DFT results

* CuAu-I ordered In0.5Ga0.5As (space group P-4m2), (001) in-plane biaxial strain of +1.5%: GGA-PBE energy relative to the unstrained cell 2.846 meV/atom, mean in-plane stress, positive in tension 1.169 GPa
* Li6BiAs (space group P4/mmm): GGA-PBE (remark: doubtful) mean electronic relative permittivity 10.71, long-wavelength refractive index (mean over directions) 3.272
* GaAlNAs (space group P3m1), +2% biaxial strain in the (0001) plane: r²SCAN (remark: without LO-TO splitting) highest zone-center phonon frequency 675 cm⁻¹
* Si7C (space group P-43m): GGA-PBE volume 17.5 Å³ per atom
* K2PbCuCl6 (space group Fm-3m): GGA-PBEsol (remark: doubtful) density of states within about 0.2 eV of the Fermi level 0.166 states/eV per atom
* NiPd (space group P-3m1): LAK calculated band gap 0.00 eV
* ordered Ge0.25Si0.75O2 (space group Fmm2): PBE+D3(BJ) calculated band gap 4.76 eV
* Li7ZrO6 (space group R3): GGA-PBEsol lattice constant a 5.589 Å, lattice constant c 14.95 Å, density 2.905 g/cm³, mean distance to the nearest neighbour 1.924 Å
* Sr2HfRuO6 (space group I4/m): r2SCAN+rVV10 (remark: doubtful: it includes the strain energy of another functional's geometry) formation energy -2.97 eV per atom
* rhombohedral BiAlO3 (space group R3c), [0001] axis strained uniaxially by -1.2%: HSEsol calculated band gap 3.94 eV
* ordered Sc0.75In0.25N (space group R-3m), +1.5% strain along the [1-100] axis, no transverse cell relaxation: GGA-PBE energy relative to the unstrained cell 2.937 meV/atom, uniaxial stress, positive in tension 5.504 GPa
* B2 CoGa (space group Pm-3m): GGA-PBE density of states within about 0.2 eV of the Fermi level 0.625 states/eV per atom, mean Fermi velocity 2.517 10⁵ m/s
* Fe3Ni4 (space group C2/m), (100) in-plane biaxial strain of -3%: GGA-PBE longest distance from Fe to its first shell of neighbours 2.607 Å, strain normal to the (100) plane 3.017 %
* Ti (space group Im-3m): PBE+SOC density of states within about 0.2 eV of the Fermi level 2.301 states/eV per atom, mean Fermi velocity 2.964 10⁵ m/s
* ordered Ga0.5Al0.5Sb (space group F-43m): HSE06@PBE calculated band gap 0.95 eV
* Ti5W3C4 (space group R3m): GGA-PBEsol lattice constant a 3.014 Å, lattice constant c 57.51 Å, density 9.238 g/cm³, mean distance to the nearest neighbour 2.093 Å, shortest distance from Ti to its first shell of neighbours 2.067 Å, longest distance from Ti to its first shell of neighbours 2.102 Å
* AlCNi3 (space group Pm-3m): GGA-PBE lowest optical phonon at the zone centre (negative if imaginary) 103.8 cm⁻¹
* VCoSi (space group F-43m): GGA-PBE formation energy -0.55 eV per atom
* LuYZrTa (space group Pmm2), under 8 GPa: GGA-PBE density of states within about 0.2 eV of the Fermi level 0.920 states/eV per atom, mean Fermi velocity 2.734 10⁵ m/s
* Cd2SSe (space group R-3m): optB88-vdW (remark: doubtful) density of states within about 0.2 eV of the Fermi level 0.120 states/eV per atom
* CdBe5Se6 (space group P3m1): PET-OMAD-S (machine-learned potential) elastic constant C44 32.27 GPa, Poisson's ratio (Hill average) 0.263, longitudinal speed of sound in a polycrystal 5.055 km/s, transverse speed of sound in a polycrystal 2.866 km/s, elastic Debye temperature 358.5 K
* ZnO (space group P4_2/mnm): MACE-MPA-0+D3(BJ) (machine-learned potential) bulk modulus 118 GPa [experimental value: ZnO (P63mc): bulk modulus = 144 GPa]
* Fe5Co4Pt (space group P4/mmm): DFT-LDA net magnetic moment 2.01 μB per atom
* ordered AlP0.25As0.75 (space group Pmm2): GGA-PBEsol mean electron effective mass 0.30 electron masses
* SrLaZnNbO6 (space group F-43m): r²SCAN (remark: doubtful: it includes the strain energy of another functional's geometry) formation energy -2.96 eV per atom
* α-SnO (space group P4/nmm), (001) in-plane biaxial strain of +0.5%: GGA-PBE (remark: doubtful: the gap is so narrow that the bands may be crossed or inverted) calculated smallest direct gap 1.870 eV [experimental value: unstrained SnO (P4/nmm): smallest direct gap = 2.27 eV]
* Cs2LiGaH4F2 (space group C2/m), [001] axis strained uniaxially by +2%: DFT-LDA energy relative to the unstrained cell 1.263 meV/atom, uniaxial stress, positive in tension 1.341 GPa
* TiCoSi (space group P-62m), -1.2% biaxial strain in the (11-20) plane: PET-OMat-S (machine-learned potential) volume 12.8 Å³ per atom
* Bi2Ti2O7 (space group Fd-3m): r²SCAN density 7.529 g/cm³, mean distance to the nearest neighbour 2.050 Å, lattice constant a 10.34 Å, mean distance from the Bi site to its 8 nearest neighbours 2.495 Å [experimental value: a = 10.38 Å (295 K, time-of-flight neutron powder diffraction)]
* W3C (space group Pnma): GGA-PBEsol calculated band gap 0.00 eV
* Hf3C2 (space group P6_3/mmc): r²SCAN formation energy -0.91 eV per atom
* Ta7W (space group Im-3m), (001) in-plane biaxial strain of +1.5%: MACE-MPA-0 (machine-learned potential) volume 18.1 Å³ per atom